DFT (PBEsol) gives B2 TiRu an a of 3.044 Å, a density ρ of 8.766 g/cc, a mean nearest-neighbour distance of 2.636 Å, a shortest Ti nearest-neighbour distance of 2.636 Å and a longest Ti bond length in the first coordination shell of 2.636 Å. Experimentally, TiRu (Pm-3m) has a = 3.07 Å (B2).
DFT (PBE) predicts that HfRuPtSi2 in I-4m2, #119 has a theoretical energy gap of 0.00 eV.
PET-OMAD-S (machine-learned potential) predicts that zincblende ZnSe in F-43m, #216 has a modulus of rigidity (Hill average) of 27.78 GPa, an E_Hill of 72.56 GPa, a c11 of 85.27 GPa, a c12 of 50.92 GPa, a c44 of 38.34 GPa and a polycrystalline Poisson's ratio ν (Hill average) of 0.306. Measurements on ZnSe (F-43m) find a shear modulus of 28.9 GPa (polycrystal, ultrasonic pulse-echo overlap), a Young's modulus of 70 GPa (CVD material), a C11 of 87.2 GPa (zinc blende), a C12 of 49.8 GPa (298 K), a C44 of 44.1 GPa (cubic ZnS structure) and a Poisson's ratio of 0.28 (zinc blende).
DFT (PBEsol) gives RuAl in P-6m2, #187 a formation energy per atom of -0.45 eV/atom. In the lab, RuAl (Pm-3m) shows a formation enthalpy of -109 kJ/mol, or -0.5649 eV/atom (calorimetry).
PBE+D3(BJ) gives CaF2 in Fm-3m, #225 (biaxial ε∥ = -1%, (001) plane) an atomic volume of 13.5 Å3/atom. In the lab, unstrained CaF2 (Fm-3m) shows a volume of 13.58 Å³/atom (diffraction).
DFT (PBEsol) predicts that GaAl2P2As in P3m1, #156 (cell parameters taken from InAl2P2As) has an effective mass of electrons of 0.09 m_e.
DFT (PBEsol) predicts that antifluorite Mg2Sn in Fm-3m, #225 (under an applied pressure of 1.5 GPa) has an a of 6.670 Å, a density ρ of 3.745 g/cc, a mean nearest-neighbour distance of 2.888 Å, a shortest Mg nearest-neighbour distance of 2.888 Å, a longest Mg bond length in the first coordination shell of 2.888 Å and a change in cell volume of -3.150 %. In the lab, Mg2Sn (Fm-3m) at ambient pressure shows a = 6.765 Å (300 K). In the lab, Mg2Sn (antifluorite, Fm-3m) at ambient pressure shows a density of 3.6 g/cm³.
DFT (PBEsol) predicts that Zn2SSe in P-4m2, #115 (biaxial ε∥ = -1%, (001) plane) has a modulus of rigidity (Hill average) of 31.22 GPa, an E_Hill of 82.25 GPa, a c11 of 126.1 GPa, a c12 of 36.63 GPa and a c13 of 61.39 GPa.